Simulation summary

monoclinic Rb4HCl2Br (P2/m) (uniaxially strained by -0.5% along [100]) was studied in hybrid DFT (HSE06), where its a-axis lattice constant equals 8.091 angstrom, its cell length b equals 4.706 angstrom, its unit-cell parameter c equals 8.164 angstrom, its mass per unit volume equals 2.796 g/cm^3, its average distance from each atom to its closest neighbor equals 3.280 angstrom and its d_min(Cl–first shell) equals 3.267 angstrom.
Within vdW-DF, cubic MoNi2 (Fd-3m) is found to have a lowest q = 0 optical phonon frequency ν_opt (minus sign if imaginary) of 67.07 1/cm.
tetragonal CuAgCl2 (P-4m2) was studied in DFT (r2SCAN), where its effective mass of electrons equals 0.26 m0.
Within DFT-PBEsol, monoclinic GeCu2O4 (C2/c) is found to have an average volume per atom of 11.0 Å3/atom.
tetragonal ordered TiPtSn0.25Si0.75 (I-42m) was studied in DFT-PBEsol, where its Debye temperature from elastic constants equals 354.0 K.
monoclinic Na2CdSnSTe3 (Cm) (cell parameters taken from Na2ZnSnSTe3) was studied in DFT (r2SCAN), where its lowest q = 0 optical phonon frequency ν_opt (minus sign if imaginary) equals 25.81 1/cm.
Within DFT-PBEsol, tetragonal Mo6IrAl (P4/mmm) is found to have a second-order elastic constant C33 of 299.8 GPa, a second-order elastic constant C44 of 149.8 GPa, a Poisson's ratio (Hill) of 0.354, a speed of sound (longitudinal, polycrystalline) of 5.878 km/s, a shear sound speed (polycrystalline) of 2.795 km/s and a Debye temperature from elastic constants of 379.7 K.
In experiments on CuInSe2 (I-42d), the volume is 24.24 Å³/atom (diffraction). chalcopyrite CuInSe2 (I-42d) was studied in PET-MAD-S 1.6+D3(BJ) (machine-learned potential), where its average volume per atom equals 24.2 Å3/atom.